Simulation summary

K2TaNbO6 (space group P4/mmm), N substituting for O (next to 2 Ta), 1 in 18; PBEsol; lattice constant a 4.001 Å; unit-cell parameter c 7.985 Å; ⟨d_NN⟩ (dopant site, 2-fold coordination) 2.011 Å; relative change in volume per atom 0.761 %
LuCu5 (space group I-4m2), neutral Lu vacancy, under -2% of biaxial strain in the (001) plane, 24-atom cell; BLYP; D(E) averaged from about 0.4 eV below to about 0.4 eV above E_F 0.423 states/eV per atom
HfGeO4 (space group Cmmm); MACE-MPA-0+D3(BJ) (machine-learned potential); arithmetic mean of the Voigt and Reuss shear moduli 105.4 GPa; E_VRH 269.4 GPa; Voigt-Reuss-Hill Poisson ratio ν_VRH 0.278; longitudinal wave speed c_L in a polycrystal 6.582 km/s; shear sound speed (polycrystalline) 3.649 km/s; Debye temperature Θ_D from the average sound velocity 543.8 K
VFeSb (space group F-43m); PBEsol; lattice constant a 5.727 Å; crystallographic density D_x 8.081 g/cm3; mean distance to the closest neighbouring atom 2.480 Å; minimum atomic pair distance r_min 2.480 Å; vs experimental value: a = 5.82 Å (powder)
KNaTe (space group Pnma), (001) surface, 18.5 Å film; PBEsol; VBM depth below vacuum 3.58 eV
ordered Ta0.5Nb0.5C (space group No. 164); RPBE; D(E) averaged from about 0.4 eV below to about 0.4 eV above E_F 0.427 states/eV per atom
Ga2AlN3 (space group R3), Si substituting for Al (site 1 of 2), 1 in 4; PBE; lattice constant a 5.533 Å; unit-cell parameter c 15.57 Å; ⟨d_NN⟩ (dopant site, 4-fold coordination) 1.788 Å; relative change in volume per atom 0.713 %
Be2Al3GaO8 (space group Pm); MACE-MPA-0 (machine-learned potential); arithmetic mean of the Voigt and Reuss shear moduli 63.27 GPa; E_VRH 166.7 GPa; highest Gamma-point phonon wavenumber of the calculated cell 857.4 cm⁻¹; enthalpy of mixing ΔH_mix from the P21/m end members BeGa2O4 and BeAl2O4 6.332 meV per atom; Voigt-Reuss-Hill Poisson ratio ν_VRH 0.317; longitudinal wave speed c_L in a polycrystal 8.553 km/s
Sc4AlYN6 (space group No. 8); PET-OMat-S (machine-learned potential); arithmetic mean of the Voigt and Reuss shear moduli 123.3 GPa; E_VRH 302.4 GPa; highest Gamma-point phonon wavenumber of the calculated cell 654.8 cm⁻¹; enthalpy of mixing ΔH_mix from the C2/m end members YSc2N3 and AlSc2N3 11.40 meV per atom; Voigt-Reuss-Hill Poisson ratio ν_VRH 0.227; longitudinal wave speed c_L in a polycrystal 8.770 km/s
CrSBr (chromium sulfide bromide) (space group No. 59), atomically thin sheet, layer number N = 1; PBE+rVV10L+U; maximum local spin moment 3.092 Bohr magnetons
InAl3P2Sb2 (space group No. 8); PBEsol (remark: doubtful: it includes the strain energy of another functional's geometry); heat of formation -0.26 eV atom⁻¹
alpha-titanium nitride iodide, Br_I, on 1 of 8 sublattice sites; LDA; theoretical HOMO-LUMO gap 0.000 eV
In5P4As (space group R3m); PBE (remark: without LO-TO splitting); top zone-centre optical mode 315 cm⁻¹
InBi (indium bismuthide) (space group No. 129), (001) face, 10.0 Å thick film; LDA; E_vac − E_F 4.64 eV
YBiO2Cl2, sheet; RPBE; VBM depth below vacuum 6.84 eV
zinc-blende GaAs (space group F-43m); PBEsol; mean atomic volume 22.7 Å³/atom; vs experimental value: volume = 22.59 Å³/atom (diffraction)
InIrLi2 (space group No. 216); PBEsol; lattice constant a 6.238 Å
MgPtHgSi (space group P63mc), Ag substituting for Hg, 1 in 8; PBE; D(E) averaged from about 0.4 eV below to about 0.4 eV above E_F 0.330 states/eV per atom
covellite CuS (space group P63/mmc), Sb substituting for Cu (3-fold site), 5.56% Sb; PBEsol (remark: doubtful: the cell's symmetry or starting geometry may have kept it from a lower structure); D(E) averaged from about 0.4 eV below to about 0.4 eV above E_F 0.306 states/eV per atom
Mo2W (space group No. 69), (100) face, 7.8 Å thick film; PBEsol; D(E) averaged from about 0.2 eV below to about 0.2 eV above E_F 1.166 states/eV per atom
antifluorite lithium selenide (space group No. 225), (110) face, 4.3 Å thick film; HSE06@PBE; E_vac − E_CBM 1.83 eV
WTaC2 (space group No. 25), neutral V_Ta, 32-atom supercell, referenced to the pure elements; SevenNet-l3i5 (machine-learned potential); formation energy E_f 3.95 eV
ordered Cd0.5Hg0.5S (space group No. 156), (11-20) face, 8.4 Å thick film; PBE; VBM depth below vacuum 5.94 eV
Al5W (space group No. 182), Si_Al (site 2 of 3), on 1 of 30 sublattice sites; r2SCAN; D(E) averaged from about 0.4 eV below to about 0.4 eV above E_F 0.196 states/eV per atom